{"compound": "Li6TeS2", "space_group": "I4/mmm", "method": "HSEsol", "calculated min. direct gap [eV]": 3.33, "mass per unit volume [g/cm^3]": 2.50}
{"compound": "triclinic Al₂Si₂O₇", "space_group": "P1̄", "method": "r²SCAN", "calculated min. direct gap [eV]": 6.17}
{"compound": "orthorhombic bismuth oxyfluoride", "space_group": "Pnma", "method": "HSE06", "calculated min. direct gap [eV]": 4.74, "mass per unit volume [g/cm^3]": 9.04, "formation energy ΔEcp relative to the most competing phases [meV atom⁻¹]": 18, "experiment": "BiOF (P4/nmm): band gap 3.6 eV (approximate value); BiOF (zavaritskite, P4/nmm): density 9.21 g/cm³ (calculated from X-ray cell)"}
{"compound": "monoclinic sodium alanate", "space_group": "P2₁/c", "method": "HSE06", "calculated min. direct gap [eV]": 5.13, "mass per unit volume [g/cm^3]": 1.48, "formation energy ΔEcp relative to the most competing phases [meV atom⁻¹]": 25, "experiment": "NaAlH4 (I41/a): density 1.24 g/cm³ (298 K)"}
{"compound": "LiFe5O8", "space_group": "R-3m", "method": "HSE06", "calculated min. direct gap [eV]": 3.02, "mass per unit volume [g/cm^3]": 4.78, "experiment": "LiFe5O8 (inverse spinel, P4332): density 4.752 g/cm³"}
{"compound": "monoclinic cesium silver tantalum sulfide Cs₂AgTaS₄", "space_group": "C2", "method": "HSEsol", "calculated min. direct gap [eV]": 3.49, "calculated band-gap energy (incl. SOC) [eV]": 3.34, "mass per unit volume [g/cm^3]": 4.47, "formation energy ΔEcp relative to the most competing phases [meV atom⁻¹]": 7}
{"compound": "SrCaGe", "space_group": "Pnma", "method": "HSE06", "calculated min. direct gap [eV]": 0.86}
{"compound": "monoclinic LiCuSbO₄", "space_group": "P2/c", "method": "r²SCAN", "calculated min. direct gap [eV]": 1.74}
{"compound": "trigonal zinc hafnium nitride ZnHfN₂", "space_group": "P3m1", "method": "HSE06", "calculated min. direct gap [eV]": 3.73}
{"compound": "cubic yttrium cobalt telluride YCoTe", "space_group": "F4̄3m", "method": "HSE06", "calculated min. direct gap [eV]": 1.57}
{"compound": "BaHgGeSe4", "space_group": "Ama2", "method": "HSE06", "calculated min. direct gap [eV]": 2.13, "experiment": "optical gap 2.49 eV (at an unstated temperature)"}
{"compound": "triclinic barium platinum fluoride Ba₃Pt₃F₁₆", "space_group": "P1̄", "method": "HSE06", "calculated min. direct gap [eV]": 3.17}
{"compound": "hexagonal Cs₂Sr₂(O₂)₃", "space_group": "P6₃/m", "method": "HSE06", "calculated min. direct gap [eV]": 3.71}
{"compound": "monoclinic Mg₃SbAs", "space_group": "C2/m", "method": "HSE06+D3", "calculated min. direct gap [eV]": 2.01, "mass per unit volume [g/cm^3]": 3.63}
{"compound": "CrTh2VS6", "space_group": "P21/c", "method": "r²SCAN", "calculated min. direct gap [eV]": 0.71}
{"compound": "KSbF6", "space_group": "Ia-3", "method": "HSE06", "calculated min. direct gap [eV]": 7.86}
{"compound": "GaTaF6", "space_group": "Fm-3m", "method": "PBE0", "calculated min. direct gap [eV]": 6.46, "mass per unit volume [g/cm^3]": 3.16, "formation energy ΔEcp relative to the most competing phases [meV atom⁻¹]": -15}
{"compound": "MnTcO4", "space_group": "Cmmm", "method": "r²SCAN", "calculated min. direct gap [eV]": 0.34}
{"compound": "tetragonal lithium silver gold oxide Li₂AgAuO₄", "space_group": "P4₂/mnm", "method": "r²SCAN", "calculated min. direct gap [eV]": 1.34}
{"compound": "MgSiO2(OH)2", "space_group": "P21/c", "method": "HSE06+D3", "calculated min. direct gap [eV]": 7.51, "mass per unit volume [g/cm^3]": 3.56, "formation energy ΔEcp relative to the most competing phases [meV atom⁻¹]": 123, "experiment": "MgSiO2(OH)2 (phase H, Pnnm): density 3.466 g/cm³"}
{"compound": "perite (PbBiO₂Cl)", "method": "HSE06", "calculated min. direct gap [eV]": 3.02, "experiment": "optical gap 2.45 eV (at an unstated temperature, by diffuse reflectance, on a powder)"}
{"compound": "trigonal calcium metatantalate", "space_group": "P3̄1m", "method": "HSE06", "calculated min. direct gap [eV]": 5.87}
{"compound": "V8O7F2", "space_group": "R-3m", "method": "r2SCAN+U+rVV10", "calculated min. direct gap [eV]": 2.81}
{"compound": "orthorhombic barium metasilicate", "space_group": "Pnma", "method": "HSE06", "calculated min. direct gap [eV]": 5.93}